First-principles data

SnGeSi4N8 in Pm, +1% biaxial strain in the (001) plane, other dimensions held; HSE06@PBE; theoretical smallest direct gap: 4.063 eV
W3NbS4Te4 in P3m1, +2.4% biaxial strain in the (0001) plane; PBE+D3(BJ); average volume per atom: 21.6 A^3/atom
Fe3Ga3N4Cl4 in No. 44, +0.8% biaxial strain in the (001) plane; PBEsol; average volume per atom: 14.5 A^3/atom
ecandrewsite (zinc metatitanate), +1.6% uniaxial strain along [11-20]; rigid-ion Morse (force field); average volume per atom: 10.4 A^3/atom
Y3GaO6 in No. 36, +1% uniaxial strain along [001]; PBEsol; energy relative to the unstrained structure: 0.970 meV/atom; applied uniaxial stress (σ > 0 for tension): 2.562 GPa
CuO in Fm-3m, at 16 GPa; r2SCAN; average volume per atom: 8.6 A^3/atom; vs experimental value: CuO (C2/c) at ambient pressure: volume = 9.85 Å³/atom (diffraction)
wurtzite cuprous chloride in No. 186; PBEsol+U; B0: 54 GPa; vs experimental value: CuCl (sphalerite, F-43m): bulk modulus = 39.3 GPa
simple cubic Bi in Pm-3m; SevenNet-0 (machine-learned potential); average volume per atom: 35.3 A^3/atom; vs experimental value: Bi (R-3m): volume = 35.38 Å³/atom (diffraction)
Pb2SnSe3 in No. 164, at 1 GPa; PBE (remark: without LO-TO splitting); highest optical phonon frequency at Γ: 151 1/cm
Li8ZrO6 in No. 148; PBE; D_calc: 2.957 g/cc; nearest-neighbor distance averaged over all atoms: 1.944 Å; unit cell dimension a: 5.508 Å; lattice constant c: 15.57 Å; avg. NN distance at the Zr site (6 neighbors): 2.132 Å; vs experimental value: density = 2.99 g/cm³
zinc-blende cadmium telluride in No. 216, -1.2% biaxial strain in the (001) plane; PBE (remark: without LO-TO splitting); highest optical phonon frequency at Γ: 135 1/cm; vs experimental value: unstrained CdTe (F-43m): highest zone-centre phonon = 141 cm⁻¹ (Raman scattering)
HfZr2N3 in No. 164; revPBE; density of states within about 0.4 eV of the Fermi energy: 0.331 states/eV per atom
YSc3InN5 in Cm; PBEsol; electron effective mass: 0.37 mₑ
SiGe11 in No. 156; PET-OMAD-S (machine-learned potential) (remark: without LO-TO splitting); highest optical phonon frequency at Γ: 379 1/cm
Mg2ScTa in Pmm2, +1.6% biaxial strain in the (001) plane; r2SCAN; density of states within about 0.2 eV of the Fermi energy: 0.872 states/eV per atom
rhombohedral Al4C3 in R-3m, +1.2% biaxial strain in the (11-20) plane; PBE; theoretical smallest direct gap: 1.927 eV